Simulation summary

* K3TaNb2O9 [P4mm]: DFT-LDA computed lowest direct band-gap energy E_dir 2.219 eV
* ilmenite NaNbO3: r2SCAN meta-GGA computed lowest direct band-gap energy E_dir 4.510 eV; vs experiment: NaNbO3 (Pbcm): smallest direct gap = 4.45 eV (295 K, spectroscopic ellipsometry)
* Ba2LaSbO6 [C2/m], pressure: 12 GPa: HSE06@PBE computed lowest direct band-gap energy E_dir 6.578 eV
* ordered In0.5GaAl0.5O3 [Cm], (001)-plane biaxial strain: +1.5%: HSE06@PBE computed lowest direct band-gap energy E_dir 3.975 eV
* CuAu-ordered In0.5Ga0.5P [P-4m2]: r2SCAN meta-GGA computed lowest direct band-gap energy E_dir 1.573 eV; vs experiment: In0.5Ga0.5P (alloy, F-43m): band gap = 1.9 eV (295 K)
* NaInClBr [P4mm]: vdW-DF-cx computed lowest direct band-gap energy E_dir 2.571 eV
* TaVO5 [I4mm]: DFT (PBEsol) computed lowest direct band-gap energy E_dir 0.163 eV
* ordered GaTe0.5Se0.5 [P-6m2], uniaxial strain ∥ [11-20]: -1.6%: PBE+rVV10L computed lowest direct band-gap energy E_dir 0.265 eV; vs experiment: GaTe0.5Se0.5 (alloy, monoclinic, C2/m): band gap = 1.8 eV (nanostructure, photoluminescence)